Formula	Space group	System	measured	Functional	Remark	Result
RuFe2Ni	P4/mmm	-	-	PBE	-	density of states within about 0.2 eV of the Fermi energy 1.616 states/eV per atom; Fermi-surface average of v$_F$ 1.885 10⁵ m/s; spin polarisation in the vicinity of the Fermi level -28.64 %; maximum local spin moment 2.864 μB
HgZn$_4$Se$_4$Te	Imm2	-	-	AM05	-	electron effective mass 0.06 m_0
In$_2$Ga$_4$P$_3$As$_3$	Cm	-	-	PBE	-	mean atomic volume 24.3 Å³ per atom
InGaN$_2$	C2/m	-	In0.5Ga0.5N (alloy, wurtzite, P63mc): band gap = 1.75 eV (film, 295 K, optical absorption)	PBE	-	computed E$_{gap}$ 0.41 eV
B$_4$N$_2$AsP	R3m	-	-	SevenNet-0 (machine-learned potential)	doubtful: it relaxed to a cell whose proportions differ from the given one's by over 8%	formation energy -0.19 eV per atom
In4Te2SeS	P3m1	neutral In vacancy (site 1 of 4), 32-atom cell	-	LDA	-	computed E$_{gap}$ (HOMO-LUMO) 0.000 eV
Hf2SSe2Te	P3m1	neutral Se vacancy (site 1 of 2), 24-atom cell	-	PBE	doubtful	density of states within about 0.4 eV of the Fermi energy 0.377 states/eV per atom
B20 AlPt (0 0 1) surface	-	9.7 Å thick film	-	r2SCAN	doubtful: it includes the strain energy of another functional's geometry	E$_{surf}$ 1.55 J/m^2